{"compound": "TbB3O6", "space_group": "Pbcn, No. 60", "method": "r2SCAN", "fully quasi-harmonic mean linear thermal expansivity at T = 300 K computed with r2SCAN [×10⁻⁶ K⁻¹]": 6.0, "r²SCAN fraction of the positive part of CTE(300 K) compensated by modes with γ_i < 0 [%]": 0.00, "r²SCAN coefficient of thermal expansion along the direction of lowest expansion at 300 K [×10⁻⁶ K⁻¹]": 1.2, "r2SCAN linear thermal expansion coefficient (LTEC) along the direction of maximum expansion at 300 K [×10⁻⁶ K⁻¹]": 11.6, "thermal expansion coefficient along the axis of lowest expansion at 300 K calculated with r2SCAN [×10⁻⁶ K⁻¹]": 1.2}
{"compound": "AlRhO3", "space_group": "P63/mmc", "method": "r2SCAN", "fully quasi-harmonic mean linear thermal expansivity at T = 300 K computed with r2SCAN [×10⁻⁶ K⁻¹]": 4.7, "r²SCAN fraction of the positive part of CTE(300 K) compensated by modes with γ_i < 0 [%]": 0.00, "lattice heat conductivity over linear thermal expansivity (λ_lat/α) at 300 K with the r2SCAN functional [MW/m]": 21.59}
{"compound": "NiCrSb2", "space_group": "P-3m1, No. 164", "method": "r2SCAN", "fully quasi-harmonic mean linear thermal expansivity at T = 300 K computed with r2SCAN [×10⁻⁶ K⁻¹]": 13.8, "r²SCAN fraction of the positive part of CTE(300 K) compensated by modes with γ_i < 0 [%]": 0.00, "mean linear CTE mismatch with 21 × 10⁻⁶/K at 300 K (r2SCAN) [×10⁻⁶ K⁻¹]": 8.2}
{"compound": "cubic BaF2", "method": "r2SCAN", "fully quasi-harmonic mean linear thermal expansivity at T = 300 K computed with r2SCAN [×10⁻⁶ K⁻¹]": 19.9, "r²SCAN fraction of the positive part of CTE(300 K) compensated by modes with γ_i < 0 [%]": 0.00, "mean linear CTE mismatch with 17 × 10⁻⁶/K at 300 K (r2SCAN) [×10⁻⁶ K⁻¹]": 1.0}
{"compound": "CaB2C16", "space_group": "Cm", "method": "r2SCAN", "fully quasi-harmonic mean linear thermal expansivity at T = 300 K computed with r2SCAN [×10⁻⁶ K⁻¹]": 1.8, "r²SCAN fraction of the positive part of CTE(300 K) compensated by modes with γ_i < 0 [%]": 64}
{"compound": "HfGeO4", "space_group": "I41/amd", "method": "r2SCAN", "fully quasi-harmonic mean linear thermal expansivity at T = 300 K computed with r2SCAN [×10⁻⁶ K⁻¹]": 2.8, "r²SCAN fraction of the positive part of CTE(300 K) compensated by modes with γ_i < 0 [%]": 20}
{"compound": "DyYbMg4Cd2", "space_group": "P-4m2", "method": "r2SCAN", "fully quasi-harmonic mean linear thermal expansivity at T = 300 K computed with r2SCAN [×10⁻⁶ K⁻¹]": 20.8, "r²SCAN fraction of the positive part of CTE(300 K) compensated by modes with γ_i < 0 [%]": 0.00, "product of the modulus of elasticity E and the squared mean coefficient of linear thermal expansion at 300 K from r²SCAN [J/(m³ K²)]": 25.8}
{"compound": "Zr5Fe24", "space_group": "I-43m", "method": "r2SCAN", "fully quasi-harmonic mean linear thermal expansivity at T = 300 K computed with r2SCAN [×10⁻⁶ K⁻¹]": 9.2, "r²SCAN fraction of the positive part of CTE(300 K) compensated by modes with γ_i < 0 [%]": 0.00}
{"compound": "V3Ta3C", "space_group": "Fd-3m, No. 227", "method": "r2SCAN", "fully quasi-harmonic mean linear thermal expansivity at T = 300 K computed with r2SCAN [×10⁻⁶ K⁻¹]": 4.8, "r²SCAN fraction of the positive part of CTE(300 K) compensated by modes with γ_i < 0 [%]": 0.00, "per-kelvin thermal expansion mismatch stress on a silicon wafer (using the r2SCAN expansivity) [MPa/K]": 0.81}
{"compound": "Ru7B3", "space_group": "P63mc, No. 186", "method": "r2SCAN", "fully quasi-harmonic mean linear thermal expansivity at T = 300 K computed with r2SCAN [×10⁻⁶ K⁻¹]": 6.5, "r²SCAN fraction of the positive part of CTE(300 K) compensated by modes with γ_i < 0 [%]": 0.00, "absolute deviation from 8 × 10⁻⁶/K of the average CLTE between 300 and 1000 K, calculated with r²SCAN [×10⁻⁶ K⁻¹]": 0.9}
{"compound": "Cu10Hf7", "space_group": "Cmce, No. 64", "method": "r2SCAN", "fully quasi-harmonic mean linear thermal expansivity at T = 300 K computed with r2SCAN [×10⁻⁶ K⁻¹]": 10.2, "r²SCAN fraction of the positive part of CTE(300 K) compensated by modes with γ_i < 0 [%]": 0.00, "per-kelvin thermal expansion mismatch stress on a silicon wafer (using the r2SCAN expansivity) [MPa/K]": 1.65}
{"compound": "calcite-type ScBO3", "space_group": "R-3c, No. 167", "method": "r2SCAN", "fully quasi-harmonic mean linear thermal expansivity at T = 300 K computed with r2SCAN [×10⁻⁶ K⁻¹]": 5.1, "r²SCAN fraction of the positive part of CTE(300 K) compensated by modes with γ_i < 0 [%]": 4, "lattice heat conductivity over linear thermal expansivity (λ_lat/α) at 300 K with the r2SCAN functional [MW/m]": 3.61, "measured": "linear thermal expansion coefficient 9.72 10⁻⁶/K (calcite type, along c, 298 K)"}
{"compound": "GaLaBaO4", "space_group": "P212121, No. 19", "method": "r2SCAN", "fully quasi-harmonic mean linear thermal expansivity at T = 300 K computed with r2SCAN [×10⁻⁶ K⁻¹]": 11.3, "r²SCAN fraction of the positive part of CTE(300 K) compensated by modes with γ_i < 0 [%]": 0.00, "mean linear CTE mismatch with 17 × 10⁻⁶/K at 300 K (r2SCAN) [×10⁻⁶ K⁻¹]": 6.3}
{"compound": "calcite-type GaBO3", "method": "r2SCAN", "fully quasi-harmonic mean linear thermal expansivity at T = 300 K computed with r2SCAN [×10⁻⁶ K⁻¹]": 6.2, "r²SCAN fraction of the positive part of CTE(300 K) compensated by modes with γ_i < 0 [%]": 0.00, "lattice heat conductivity over linear thermal expansivity (λ_lat/α) at 300 K with the r2SCAN functional [MW/m]": 2.84}
{"compound": "zircon-type YAsO4", "method": "r2SCAN", "fully quasi-harmonic mean linear thermal expansivity at T = 300 K computed with r2SCAN [×10⁻⁶ K⁻¹]": 3.9, "r²SCAN fraction of the positive part of CTE(300 K) compensated by modes with γ_i < 0 [%]": 17, "lattice heat conductivity over linear thermal expansivity (λ_lat/α) at 300 K with the r2SCAN functional [MW/m]": 3.54}
{"compound": "VTiO3", "space_group": "R-3, No. 148", "method": "r2SCAN", "fully quasi-harmonic mean linear thermal expansivity at T = 300 K computed with r2SCAN [×10⁻⁶ K⁻¹]": 6.2, "r²SCAN fraction of the positive part of CTE(300 K) compensated by modes with γ_i < 0 [%]": 0.00, "lattice heat conductivity over linear thermal expansivity (λ_lat/α) at 300 K with the r2SCAN functional [MW/m]": 2.45}
{"compound": "AlScO3", "space_group": "Pbcn, No. 60", "method": "r2SCAN", "fully quasi-harmonic mean linear thermal expansivity at T = 300 K computed with r2SCAN [×10⁻⁶ K⁻¹]": 3.8, "r²SCAN fraction of the positive part of CTE(300 K) compensated by modes with γ_i < 0 [%]": 13, "measured": "AlScO3 (Pnma): linear thermal expansion coefficient 9 10⁻⁶/K (283 to 1373 K, high-temperature X-ray powder diffraction)"}
{"compound": "epsilon-TiO", "method": "r2SCAN", "fully quasi-harmonic mean linear thermal expansivity at T = 300 K computed with r2SCAN [×10⁻⁶ K⁻¹]": 6.9, "r²SCAN fraction of the positive part of CTE(300 K) compensated by modes with γ_i < 0 [%]": 0.00, "measured": "TiO (phase not stated): linear thermal expansion coefficient 7.7 10⁻⁶/K (298 K)"}
{"compound": "calcite-type AlBO3", "space_group": "R-3c", "method": "r2SCAN", "fully quasi-harmonic mean linear thermal expansivity at T = 300 K computed with r2SCAN [×10⁻⁶ K⁻¹]": 5.4, "r²SCAN fraction of the positive part of CTE(300 K) compensated by modes with γ_i < 0 [%]": 0.00, "lattice heat conductivity over linear thermal expansivity (λ_lat/α) at 300 K with the r2SCAN functional [MW/m]": 8.36}
{"compound": "BeB2S4", "space_group": "I-4", "method": "r2SCAN", "fully quasi-harmonic mean linear thermal expansivity at T = 300 K computed with r2SCAN [×10⁻⁶ K⁻¹]": 6.1, "r²SCAN fraction of the positive part of CTE(300 K) compensated by modes with γ_i < 0 [%]": 0.00, "r²SCAN coefficient of thermal expansion along the direction of lowest expansion at 300 K [×10⁻⁶ K⁻¹]": 3.4, "r2SCAN linear thermal expansion coefficient (LTEC) along the direction of maximum expansion at 300 K [×10⁻⁶ K⁻¹]": 7.3}
{"compound": "EuPd3Se4", "space_group": "Pm-3n", "method": "r2SCAN", "fully quasi-harmonic mean linear thermal expansivity at T = 300 K computed with r2SCAN [×10⁻⁶ K⁻¹]": 9.2, "r²SCAN fraction of the positive part of CTE(300 K) compensated by modes with γ_i < 0 [%]": 6, "r2SCAN estimate of the isochoric thermal pressure slope dP_th/dT at high T [MPa/K]": 2.35}
{"compound": "delafossite ScCuO2", "space_group": "R-3m, No. 166", "method": "r2SCAN", "fully quasi-harmonic mean linear thermal expansivity at T = 300 K computed with r2SCAN [×10⁻⁶ K⁻¹]": 3.7, "r²SCAN fraction of the positive part of CTE(300 K) compensated by modes with γ_i < 0 [%]": 37, "lattice heat conductivity over linear thermal expansivity (λ_lat/α) at 300 K with the r2SCAN functional [MW/m]": 6.25}
{"compound": "AuAlO2", "space_group": "R-3m", "method": "r2SCAN", "fully quasi-harmonic mean linear thermal expansivity at T = 300 K computed with r2SCAN [×10⁻⁶ K⁻¹]": 7.4, "r²SCAN fraction of the positive part of CTE(300 K) compensated by modes with γ_i < 0 [%]": 0.00, "lattice heat conductivity over linear thermal expansivity (λ_lat/α) at 300 K with the r2SCAN functional [MW/m]": 5.41}
{"compound": "HfBeO3", "space_group": "R-3c, No. 167", "method": "r2SCAN", "fully quasi-harmonic mean linear thermal expansivity at T = 300 K computed with r2SCAN [×10⁻⁶ K⁻¹]": 2.7, "r²SCAN fraction of the positive part of CTE(300 K) compensated by modes with γ_i < 0 [%]": 13}